Simulation summary

Crystal, Space group, Case, Method, Computed widest gap near the Fermi level [eV], Computed gap between filled and empty levels [eV], observed
HgMg4S5, Cm, -, HSE06 hybrid DFT, 2.344, 2.344, -
B3 H3 K1, Fm-3m, "Cs_K, on 1 of 8 sublattice sites", PBE+D3, 4.793, 4.793, -
alpha-KHF2, I4/mcm, -, MS2, 7.671, 7.671, -
Hf1 O8 Zr3, Pmm2, -, HSE06@PBE, 6.161, 6.161, -
Cd1 Cl2, R-3m, -, HSE06@PBE, 4.713, 4.713, "band gap = 6.4 eV (single crystal, near-normal-incidence reflectance)"
Nb1 O4 Y1, P2/c, "W_Nb, on 1 of 4 sublattice sites", RPBE, 2.980, 0.141, "undoped Nb1 O4 Y1 (monoclinic fergusonite, C2/c): band gap = 4.55 eV (powder, UV-vis diffuse reflectance)"
Bi1 S3 Sb1, -, "Pb_Bi in a sheet, on 1 of 4 sublattice sites", LAK, 1.074, 0.000, -
calcite-type InBO3, R-3c, "neutral B vacancy, 40-atom cell", DFT-LDA, 1.759, 0.400, undoped InBO3 (R-3c): band gap = 5.4 eV (powder)